First-principles data

r²SCAN predicts that LiAg2Al (Fm-3m) has a calculated Eg of 0.00 eV.
PBE predicts that Cd3PSb (Cmme) has an enthalpy of formation of 0.10 eV per atom.
PBE gives Ru (Fm-3m) a density of electronic states g(E) within roughly 0.2 eV on either side of the Fermi level of 1.051 states/eV per atom and a mean Fermi speed of 6.956 10⁵ m/s.
SevenNet-0+D3(BJ) (machine-learned potential) predicts that zinc-blende gallium(III) antimonide has a V/N of 28.8 Å^3/atom.
vdW-DF-cx gives hexagonal boron nitride a calculated Eg of 3.47 eV. When it is measured, the band gap is 6.4 eV (hexagonal, approximate).
PBE gives Ba2TiSnO6 (Fm-3m) an enthalpy of formation of -2.64 eV per atom.
HSE06 predicts that In3P2As (Imm2) (uniaxial ε_[100] = +4.5%, ε⊥ = 0) has a calculated Eg of 0.49 eV.
PET-OMAD-S+D3(BJ) (machine-learned potential) predicts that calcium difluoride (P42/mnm) (at 2.5 GPa) (remark: without LO-TO splitting) has a highest-frequency Γ mode without LO–TO splitting of 461 1/cm. Experiment gives CaF2 (fluorite, Fm-3m) at ambient pressure a highest zone-centre phonon of 320 cm⁻¹ (Raman spectroscopy).
PBE gives Hf2ZrTiO8 (P2) (+1.6% uniaxial strain along [001], other dimensions held) (remark: doubtful) a reciprocal of the direction-averaged inverse hole effective mass of 3.228 m_e.
LDA gives In2GaAlO6 (P-6m2) a V/N of 10.9 Å^3/atom.
PBEsol gives ZnMnTe2 (Pmmm) (biaxially strained by +0.75% in the (010) plane) a unit-cell parameter a of 3.996 Å, a lattice parameter b of 3.960 Å, a unit-cell edge length c of 5.715 Å, a calculated density of 6.895 g/cm3, an average nearest-neighbour interatomic distance of 2.813 Å and a shortest Zn–X distance (X in the first shell) of 2.813 Å.
r2SCAN0 predicts that LuAlTa2O8 (P2) has a calculated Eg of 6.42 eV.